DFT results

formula	symmetry	system	measured	method	remark	result
intermetallic Nb4Pt	R-3m, No. 166	-	-	r2SCAN meta-GGA	without LO-TO splitting	highest-frequency Γ mode without LO–TO splitting 229 1/cm
GaBrI2	C2/m, No. 12	-	-	OFR2	-	electron effective mass m* 0.69 m0
PdMgF6	R-3	-	-	evGW0@r2SCAN	-	calculated energy gap 6.29 eV
barium iridium tin oxide (BaIrSnO6)	P312, No. 149	at the lattice parameters of BaIrGeO6	-	PBEsol+SOC	-	density of states N(E) averaged over approximately EF ± 0.2 eV 0.442 states/eV per atom; highest spin moment of any atom 0.905 μB; maximum magnitude of the site-projected orbital moment 0.156 μB
yttrium niobium oxide (YNbO4)	F-43m, No. 216	-	YNbO4 (C2/c): optical gap = 4.4 eV (at an unstated temperature, from Tauc plots of transmittance, on a single crystal)	DD-r2SCANH	-	calculated lowest direct bandgap 8.762 eV
Hf2VSe4Te2	P3m1, No. 156	-	-	r2SCAN+D3(BJ)	-	mass per unit volume 7.043 g/cc; average nearest-neighbor distance ⟨dNN⟩ 2.659 Å; a 3.737 Å; c-axis length 19.09 Å; mean bond length between the V site and its 6 nearest neighbours 2.646 Å
rubidium barium phosphide (RbBaP)	P63/mmc, No. 194	-	-	GAM	-	average volume per atom 34.5 Å³ per atom
BaGeAs2O8	C2/m, No. 12	-	-	r2SCAN meta-GGA	-	formation enthalpy -1.89 eV atom⁻¹
zirconium molybdenum carbide (ZrMoC2)	P63/mmc, No. 194	-	-	WC	-	density of states N(E) averaged over approximately EF ± 0.2 eV 0.038 states/eV per atom
Sb2O2Se	I4/mmm, No. 139	-	-	N12	-	elastic constant C11 171.6 GPa; elastic constant C12 88.86 GPa; elastic constant C13 43.61 GPa; elastic constant C33 122.6 GPa; elastic constant C44 -35.28 GPa
barium copper selenide (Ba2CuSe3)	Immm, No. 71	-	-	HSE06 hybrid DFT	-	average volume per atom 30.3 Å³ per atom
intermetallic Nb6RhGa	Pm-3, No. 200	-	-	DFT (PBEsol)	-	lowest zone-centre optic mode frequency (negative when imaginary) 100.5 1/cm
Zr4C2TeSe	P-6m2, No. 187	-	-	N12	-	formation enthalpy -1.10 eV atom⁻¹
Al5P2As2Sb	Imm2	-	-	r2SCAN meta-GGA	without LO-TO splitting	highest-frequency Γ mode without LO–TO splitting 435 1/cm
Li2GeF6	P-31m, No. 162	at the lattice parameters of Li2PbF6	-	HSE06 hybrid DFT	-	calculated lowest direct bandgap 8.334 eV
KNa3N4Cl2	Cm	-	-	DFT-LDA	-	average volume per atom 16.9 Å³ per atom
In3Al2AsSb4	R3m, No. 160	-1.5% biaxial strain in (0001), no Poisson relaxation	-	HSE06 hybrid DFT	-	calculated energy gap 0.41 eV
intermetallic Rh3CuAl4	P4/mmm, No. 123	-	-	SevenNet-0 (machine-learned potential)	-	average volume per atom 13.5 Å³ per atom
platinum nickel selenide (PtNiSe4)	C2/m, No. 12	-	-	r2SCAN+D3(BJ)	-	mean bond length between the Se site and its 3 nearest neighbours 2.453 Å
strontium aluminum niobium oxide (Sr2AlNbO6)	I4/m, No. 87	-	-	DFT (PBEsol)	doubtful	direction-averaged hole mass mh (harmonic mean) 1.208 m0
Cu4TiTe2S2	Fmm2	-	-	BLYP	doubtful	direction-averaged hole mass mh (harmonic mean) 1.061 m0
Fe	Fm-3m, No. 225	at 7.5 gigapascals	Fe (Im-3m) at ambient pressure: longitudinal speed of sound = 5960 m/s (298 K, Armco iron); Fe (cubic) at ambient pressure: transverse speed of sound = 3.23 km/s (0 K); Fe (α, Im-3m) at ambient pressure: Debye temperature = 470 K; Fe (α, bcc, Im-3m) at ambient pressure: Poisson's ratio = 0.28	r2SCAN meta-GGA	doubtful	elastic constant C44 289.3 GPa; Poisson's ratio (Voigt–Reuss–Hill average) 0.261; isotropic aggregate VP 8.014 km s⁻¹; transverse acoustic velocity vT in polycrystalline form 4.555 km s⁻¹; elastic Debye temperature θD 706.6 K
intermetallic PtPd	P63/mmc, No. 194	-	-	DFT (PBEsol)	-	density of states N(E) averaged over approximately EF ± 0.2 eV 1.871 states/eV per atom; Fermi velocity averaged over the Fermi surface 2.994 10⁵ m/s; free-carrier plasma energy averaged over all directions 6.367 eV; ħω_p,ab 6.982 eV; free-carrier plasma energy in the c direction 4.914 eV; ρ × λ (directional average) 4.796 10⁻¹⁶ Ω m²
Hg2MgSe2Te	Immm, No. 71	-	-	SevenNet-0 (machine-learned potential)	-	lowest zone-centre optic mode frequency (negative when imaginary) -43.06 1/cm